Task: estimate the HSE12 result for B19 TiPd (Pmma).
Answer: V/N 15 A^3/atom
Experimentally, TiPd (Pm-3m) has a volume of 16.08 Å³/atom (diffraction).

Task: estimate the PBEsol result for YSc₃Zn₄ (P4/mmm).
Answer: V/N 19 A^3/atom

Q: What does LDA give for beta-BaZrF₆ (+3% (001) biaxial strain) (remark: doubtful: it relaxed to a cell whose proportions differ from the given one's by over 8%)?
A: The V/N is 14 A^3/atom.
Measurements on unstrained BaZrF6 (Cmme) find a volume of 15.02 Å³/atom (293 K, diffraction).

Q: What does SG4 give for LaAlSi₂ (P-3m1)?
A: The V/N is 21 A^3/atom.
Experimentally, it has a volume of 21.80 Å³/atom (diffraction).

Q: What does PBEsol give for Nb₅Mo₃ (P4/mmm) (+1% (100) biaxial strain)?
A: The V/N is 17 A^3/atom.

Task: estimate the HSEsol result for NbRuIrCu (Pmmm).
Answer: V/N 14 A^3/atom

Q: What does HSE06 give for InHfZn (I4mm)?
A: The V/N is 20 A^3/atom.

Q: What does r2SCAN+SOC give for Ta4Nb4MnFe (Cmmm) (+0.8% uniaxial strain along [010])?
A: The V/N is 16 A^3/atom.

Task: estimate the r2SCAN+SOC result for CdHfN2 (R-3m) (+0.8% biaxial strain in the (0001) plane).
Answer: V/N 13 A^3/atom

Q: What does PBEsol give for In₃GaP₃As (Pmm2)?
A: The V/N is 25 A^3/atom.

Task: estimate the r2SCAN+rVV10 result for PtSn2S3Se3 (P3m1).
Answer: V/N 23 A^3/atom

Q: What does vdW-DF-cx give for LaHfNO₂ (I2₁2₁2₁)?
A: The V/N is 14 A^3/atom.

Q: What does r²SCAN give for CaAlSiO₄F (C2/c)?
A: The V/N is 11 A^3/atom.
In the lab, CaAlSiO4F (C2/c) shows a volume of 10.76 Å³/atom (diffraction).

Q: What does PBEsol give for AgHg₂InS₄ (I-42m) (uniaxially strained by +2% along [001])?
A: The V/N is 25 A^3/atom.

Task: estimate the TPSSh result for MgLiCuSnS4 (I-4) (remark: doubtful: the cell isn't fully relaxed).
Answer: V/N 21 A^3/atom

Task: estimate the r²SCAN result for TaAl (Cmmm).
Answer: V/N 17 A^3/atom

Task: estimate the r²SCAN result for Li2TlGaTe4 (I-4) (-1% uniaxial strain along [001]).
Answer: V/N 32 A^3/atom

Q: What does MACE-MPA-0 (machine-learned potential) give for CdP₂ (P6₃/mmc) (remark: doubtful: it relaxed to a cell whose proportions differ from the given one's by over 8%)?
A: The V/N is 26 A^3/atom.
Experiment gives CdP2 (Pna21) a volume of 23.07 Å³/atom (diffraction).

Task: estimate the PET-MAD-S 1.6 (machine-learned potential) result for SrO₂ (Immm) (pressurized to 2.5 GPa).
Answer: V/N 15 A^3/atom
Experiment gives SrO2 (I4/mmm) at ambient pressure a volume of 13.76 Å³/atom (diffraction).

Task: estimate the HSE06 result for Sc₃GeSe₂ (Immm) (uniaxially strained by -1.5% along [100]).
Answer: V/N 20 A^3/atom

Task: estimate the LDA result for CsNa2CuS2 (I4/mmm).
Answer: V/N 26 A^3/atom

Task: estimate the r²SCAN result for Nb2PdSi2 (Immm).
Answer: V/N 15 A^3/atom

Q: What does BEEF-vdW give for Cs₃RbAuBr₃ (Amm2)?
A: The V/N is 51 A^3/atom.

Q: What does HSE06 give for Pb₃Mg₃Se₅Te (P3m1)?
A: The V/N is 34 A^3/atom.